DFT results

| Crystal | Symmetry | System | Functional | Remark | Result | experiment |
|---|---|---|---|---|---|---|
| tetragonal Li2CN2 | I4/mmm | - | optB86b-vdW | - | electron effective mass 0.74 mₑ | - |
| hexagonal Sn-Cu compound SnCu | P63/mmc | lattice parameters set to AlCu values | PET-MAD-S 1.6 (machine-learned potential) | - | shear modulus (VRH average) 61.28 GPa; Young's modulus (Voigt–Reuss–Hill average) 173.0 GPa; C11 413.0 GPa; C12 312.4 GPa; C13 255.8 GPa; C33 458.6 GPa | - |
| wurtzite ZnS | P63mc | +3% biaxial strain in the (0001) plane | DFT-HSE06 | - | calculated band gap E_g 3.32 eV | unstrained ZnS (2H, P63mc): band gap = 3.91 eV (2 K, gap at Gamma) |
| CaF2-type PtAl2 | - | (110) biaxial strain, ε = +0.8% | DFT-PBE | - | volume per atom 17.6 Å³ per atom | unstrained PtAl2 (Fm-3m): volume = 17.20 Å³/atom (diffraction) |
| rhombohedral CaCN2 | R-3m | under 6 GPa | DFT-PBE | - | hole eff. mass (directional harmonic avg.) 0.805 mₑ | - |
| wurtzite CdS | P63mc | under 2 GPa | DFT-PBE | - | calculated band gap E_g 1.26 eV | CdS (P63mc) at ambient pressure: band gap = 2.42 eV |
| orthorhombic MgSe (magnesium selenide) | Cmc21 | - | PET-OMAD-S (machine-learned potential) | - | shear modulus (VRH average) 11.29 GPa; Young's modulus (Voigt–Reuss–Hill average) 31.43 GPa; highest Gamma-point phonon wavenumber of the calculated cell 301.9 cm⁻¹; Poisson's ratio (Hill) 0.393; polycrystalline longitudinal elastic wave velocity v_l 4.411 km s⁻¹; shear sound speed (polycrystalline) 1.855 km s⁻¹ | - |
| GaN (gallium nitride) | - | (0001) biaxial strain, ε = -2.25% | GFN1-xTB (tight binding) | - | total energy per atom referenced to zero strain 9.207 meV atom⁻¹; mean in-plane stress σ_∥ (positive = tensile) -5.228 GPa | - |
| MgTiS3 | R-3 | - | DFT-PBEsol | - | volume per atom 18.7 Å³ per atom | - |
| delafossite AgInO2 | R-3m | - | TPSS | doubtful: the gap is so narrow that the bands may be inverted | electron effective mass 0.29 mₑ | - |
| delafossite LaCuO2 | R-3m | - | DFT-PBEsol | - | a-axis length 3.819 Å; c 16.81 Å; crystal density 5.503 g/cm³; mean nearest-neighbour (NN) spacing 1.952 Å | a = 3.83, c = 17.1 Å (diffraction) |
| tetragonal Nb-In compound NbIn | I41/amd | - | DFT-PBEsol | - | crystal density 9.027 g/cm³; mean nearest-neighbour (NN) spacing 2.918 Å; a-axis length 4.126 Å; c 8.977 Å; avg. NN distance at the In site (12 neighbors) 3.005 Å | - |
| tetragonal ordered Zn0.5Cd0.5Te | P-4m2 | - | DFT-PBE | - | calculated band gap E_g 0.76 eV | - |
| bcc Ba | - | - | PBEsol+SOC | doubtful | mean carrier speed at the Fermi energy 3.540 10⁵ m/s | - |
| fluorite-type LaH2 | - | under biaxial strain of -1.5% in the (001) plane, other dimensions fixed | DFT-PBEsol | - | bulk resistivity at room temperature 15.5 μΩ-cm | unstrained LaH2 (Fm-3m): resistivity = 30 μΩ cm (295 K) |
| marcasite-type RuAs2 | Pnnm | at 2 GPa | DFT-PBEsol | - | calculated minimum vertical band gap 0.815 eV | - |
| tetragonal B3N2As | I-4m2 | - | DFT-PBEsol | without LO-TO splitting | ω_max(Γ) 990 cm⁻¹ | - |
| trigonal CaBe2As2 (calcium beryllium arsenide) | P-3m1 | - | WC | - | volume per atom 17.4 Å³ per atom | - |
| TaMo2 | P-3m1 | - | DFT-PBEsol | - | ρ_0λ averaged over transport directions 7.426 10⁻¹⁶ Ω m²; in-plane ρλ product 7.719 10⁻¹⁶ Ω m²; ρλ figure of merit for c-axis transport 6.901 10⁻¹⁶ Ω m²; Poisson's ratio (Hill) 0.318; polycrystalline longitudinal elastic wave velocity v_l 5.562 km s⁻¹; shear sound speed (polycrystalline) 2.873 km s⁻¹ | - |
| tetragonal CaCu2Si2 (calcium copper silicide) | I4/mmm | - | DFT-PBEsol | - | E_form -0.45 eV per atom | - |
| tetragonal Au-Cu-Al compound Au2CuAl | I-4m2 | - | DFT-PBEsol | - | near-Fermi-level density of states (DOS, window half-width ≈ 0.2 eV) 0.244 states/eV per atom; shear modulus (VRH average) 30.48 GPa; Young's modulus (Voigt–Reuss–Hill average) 86.00 GPa; C11 184.3 GPa; C12 175.3 GPa; C13 126.5 GPa | - |
| Mo | - | [111] axis strained uniaxially by +3% | DFT-r2SCAN | - | in-plane ρλ product 6.376 10⁻¹⁶ Ω m²; ρλ figure of merit for c-axis transport 6.258 10⁻¹⁶ Ω m²; total energy per atom referenced to zero strain 11.39 meV atom⁻¹; stress along the uniaxial loading direction (positive for tension) 7.052 GPa | - |
| marcasite-type FeSe2 | Pnnm | - | PET-OMAD-S (machine-learned potential) | without LO-TO splitting | ω_max(Γ) 304 cm⁻¹ | - |
| InAlPAs | Pmm2 | -0.5% biaxial strain in the (001) plane | DFT-PBEsol | - | volume per atom 23.9 Å³ per atom | - |